First-principles data

| Compound | Space group | Case | Method | Remark | Magnetic moment per atom [μB/atom] | experiment |
|---|---|---|---|---|---|---|
| CoAg2Cu5 | P3m1 | under uniaxial strain of -2.25% in the [1-100] direction | r2SCAN | - | 0.24 | - |
| VGeO4 | I41md | - | PBEsol | - | 0.17 | - |
| VCr2AlO6 | R3 | +2% biaxial strain in (0001), no Poisson relaxation | r²SCAN+rVV10 | not the ground state | 0.80 | - |
| Fe2NiB | I-4 | +1.5% biaxial strain in (001), no Poisson relaxation | PBEsol | - | 1.02 | - |
| NbMnFe4 | P63mc | - | PBE | - | 1.51 | - |
| Ti4Ni7Ge6 | Im-3m | - | PW91 | - | 0.00 | - |
| gamma′-Fe3NiN | - | pressure: 1.5 GPa | PBEsol | - | 1.48 | Fe3NiN (Pm-3m) at ambient pressure: saturation moment per atom 1.43 μB (powder) |
| BiVN2F2 | Cmmm | - | PBEsol | - | 0.18 | - |
| manganese dibromide (MnBr2) | C2/m | pressure: 1.5 GPa | r²SCAN+rVV10 | - | 0.00 | - |
| TiCoAl2 | R-3m | - | PBE | - | 0.21 | - |
| CrZn3As2Cl2 | Cmm2 | +4.5% shear deformation between [010] and [001] | PW91 | - | 0.50 | - |
| WVS2Se2 | P3m1 | - | PBE+rVV10L | - | 0.14 | - |
| Mo3ReS8 | P-6m2 | -1% biaxial strain in the (0001) plane | PBE+D3(BJ) | - | 0.00 | - |
| WVS3Te | P3m1 | - | r2SCAN | - | 0.15 | - |
| Sb2AlFeO6 | Pmm2 | keeping the Sb2RuFeO6 lattice | PBE | - | 0.50 | - |
| Mo6NiS8 | R-3 | pressure: 12 GPa | LDA | - | 0.00 | - |